{"formula": "Cd5SSe2Te2", "sg": "R3m", "xc": "PET-MAD-S 1.6 (machine-learned potential)", "incompressibility [GPa]": 60}
{"formula": "N4 Se1 Sr8", "sg": "F4̄3m", "xc": "PET-OMat-S (machine-learned potential)", "incompressibility [GPa]": 23}
{"formula": "Lu2CoNi3", "sg": "R-3m", "xc": "PET-OMat-S (machine-learned potential)", "incompressibility [GPa]": 129}
{"formula": "Ti4 Zn3", "sg": "P6/mmm", "xc": "SevenNet-0 (machine-learned potential)", "incompressibility [GPa]": 112}
{"formula": "Zr2VMo", "sg": "R-3m", "xc": "MACE-MPA-0 (machine-learned potential)", "incompressibility [GPa]": 126}
{"formula": "Au2 Ti3 W3", "sg": "R32", "xc": "DFT (PBEsol)", "incompressibility [GPa]": 213}
{"formula": "Co3 Ge1 Pd1 Si3", "sg": "R3", "xc": "PET-OMat-S (machine-learned potential)", "incompressibility [GPa]": 181}
{"formula": "Ag2 Mg1 S4 Sn1", "sg": "P4̄2m", "xc": "DFT (PBEsol)", "incompressibility [GPa]": 61}
{"formula": "La2 O7 Zr2", "sg": "C2/m", "xc": "DFT (PBEsol)", "incompressibility [GPa]": 99, "experimental value": "La2 O7 Zr2 (Fd-3m): bulk modulus = 168 GPa (powder, synchrotron XRD in a diamond anvil cell)"}
{"formula": "Ir1 Mo4 Pt3", "sg": "Amm2", "xc": "DFT (PBEsol)", "incompressibility [GPa]": 314}
{"formula": "CsBa2O6At", "sg": "R-3", "xc": "hybrid DFT (HSE06)", "incompressibility [GPa]": 43}
{"formula": "Ba1 In1 Pd1 Zn2", "sg": "I4mm", "xc": "DFT (PBEsol)", "incompressibility [GPa]": 59}
{"formula": "ScInN2", "sg": "R3m", "xc": "DFT (PBEsol)", "incompressibility [GPa]": 142}
{"formula": "Mg6 N1 Zn2", "sg": "Fm3̄m", "xc": "DFT (PBEsol)", "incompressibility [GPa]": 56}
{"formula": "Ca1 Mg5 P4", "sg": "P3̄m1", "xc": "vdW-DF3-opt2", "incompressibility [GPa]": 61}
{"formula": "Al4 Ni5 Ta1", "sg": "P4/mmm", "xc": "DFT (PBEsol)", "incompressibility [GPa]": 184}